DFT results

crystal & space group & system & theory & calculated bandgap energy [eV] & measured \\
\hline
MgHg6Te7 & R3m & +1.6% uniaxial strain along [0001], other dimensions held & HISS & 0.4 & - \\
rhombohedral Ge$_4$N$_8$PbSi & R3m, #160 & - & GW (G0W0@r2SCAN) & 2.0 & - \\
orthorhombic HgLaMg$_2$Zn & Cmcm, #63 & - & HSE06 & 0.0 & - \\
monoclinic Ga$_3$InP$_2$Sb$_2$ & Pm, #6 & -4.5% uniaxial strain along [100] & HSEsol & 0.0 & - \\
low-cristobalite GaO$_4$P & - & - & PBE0 & 7.4 & GaO4P (P3121): band gap = 7.1 eV \\
half-Heusler CuMgSb & - & on the lattice of MgRhSb & HISS & 0.0 & - \\
rhombohedral AgSbSr$_2$ & R$\bar{3}$m, #166 & - & HSE06 & 0.3 & - \\
TaTiC & Cm & - & HISS & 0.0 & - \\
orthorhombic Ru$_2$YZn$_3$ & Cmmm, #65 & on the lattice of YZn3Co2 & LDA & 0.0 & - \\
tetragonal HfIn$_4$Ta & P4/mmm, #123 & -1% biaxial strain in the (001) plane & HSE06 & 0.0 & - \\
rhombohedral Ge$_4$Se$_4$SnTe & R3m, #160 & - & r2SCAN+rVV10 & 0.3 & - \\
PtCo2 & Cmcm & - & HSE03 & 0.0 & - \\
rhombohedral Ge$_2$SiSn & R3m, #160 & at 0.5 GPa & r2SCAN & 0.0 & - \\
tetragonal IrNbTa$_2$ & P4/mmm, #123 & - & HSE06 & 0.0 & - \\
trigonal As$_2$BaO$_8$Zr & P$\bar{3}$, #147 & - & B3LYP & 6.2 & - \\
monoclinic As$_3$Sr & C2/m, #12 & - & r2SCANh & 1.0 & - \\